DFT results

Formula & Symmetry & System & Method & Mean atomic volume [Å³/atom] & expt. \\
\hline
NbN & Fm-3m & - & PBEsol & 10.5 & volume = 10.50 Å³/atom (diffraction) \\
W3MoS8 & P-6m2 & +2.25% biaxial strain in the (0001) plane & GFN1-xTB (tight binding) & 17.8 & - \\
Sc6In2CN & Fm-3m & - & r²SCAN & 18.2 & - \\
Ba3Zr2O7 & I4/mmm & - & PBE & 16.3 & - \\
NaMnP & P4/nmm & -1.5% biaxial strain in the (100) plane & SevenNet-0 (machine-learned potential) & 16.7 & - \\
AuAgSn8 & C222 & - & PBE & 26.9 & - \\
ordered YSc0.5Al0.5N2 & R-3m & - & revPBE & 12.5 & - \\
InGaNAs & P3m1 & -1.2% uniaxial strain along [11-20] & PBEsol & 18.8 & - \\
Au2Bi & Fd-3m & - & PBE & 22.0 & volume = 20.87 Å³/atom (diffraction) \\
TaSiC2 & P63mc & - & MACE-MPA-0 (machine-learned potential) & 12.5 & - \\
NbP & I41md & - & PBEsol & 15.5 & - \\
Cu2TlS2 & I4/mmm & - & LDA & 17.7 & volume = 19.09 Å³/atom (diffraction) \\
CrPt3Si4 & R3 & - & PET-OMat-S (machine-learned potential) & 13.9 & - \\
BiScO3 & Pnma & +1.5% uniaxial strain along [100] & PBEsol & 13.0 & unstrained BiScO3 (C2): volume = 13.73 Å³/atom (diffraction) \\
ordered W0.25Mo0.75Se2 & Pmm2 & - & rev-vdW-DF2 & 20.5 & - \\
FeCoB & Ima2 & -3% biaxial strain in the (001) plane & PBE & 8.6 & - \\